{"compound": "PtW4", "space_group": "R-3m", "method": "r2SCAN+SOC", "electronic density of states near the Fermi level (within about 0.2 eV) [states/eV per atom]": 0.880}
{"compound": "BaSrCdAs2", "space_group": "Cmc21", "system": "-1% biaxial strain in the (001) plane", "method": "HSE06", "cell volume per atom [A^3/atom]": 30.4}
{"compound": "Cu3AsSe3S", "space_group": "R3m", "system": "at 2 GPa", "method": "r2SCAN", "remark": "without LO-TO splitting", "highest-frequency Γ mode without LO–TO splitting [cm-1]": 310}
{"compound": "AuZn2Y2Ca", "space_group": "I4mm", "method": "PBEsol", "lowest optical phonon frequency at Γ (imaginary shown as negative) [cm-1]": 29.83}
{"compound": "SiSO", "space_group": "I212121", "method": "r2SCAN", "static relative permittivity": 5.7}
{"compound": "MoWGe4", "space_group": "Cmmm", "method": "vdW-DF3-opt1", "heat of formation [eV atom⁻¹]": -0.07}
{"compound": "Zn2BeSe2Te", "space_group": "P3m1", "method": "PBEsol+D3(BJ)", "remark": "doubtful: it includes the strain energy of another functional's geometry", "heat of formation [eV atom⁻¹]": -0.51}
{"compound": "Al2InLi3S6", "space_group": "I-4", "system": "on the lattice of Li3InAl2Se6", "method": "DD-r2SCANH", "computed Eg^dir [eV]": 4.754}
{"compound": "CuInSn", "space_group": "P4/nmm", "method": "r2SCAN+D3(BJ)-ATM", "cell volume per atom [A^3/atom]": 21.1}
{"compound": "Sn2La4Ca2AsN", "space_group": "I4/mmm", "method": "WC", "cell volume per atom [A^3/atom]": 29.2}
{"compound": "SnSi6C", "space_group": "P3m1", "method": "LDA", "electronic density of states near the Fermi level (within about 0.2 eV) [states/eV per atom]": 0.182}
{"compound": "α-MoO3", "method": "DSH", "computed Eg^dir [eV]": 5.142, "lab value": "MoO3 (orthorhombic alpha-MoO3, Pnma): smallest direct gap 3.2 eV (nanostructure, diffuse reflectance spectroscopy)"}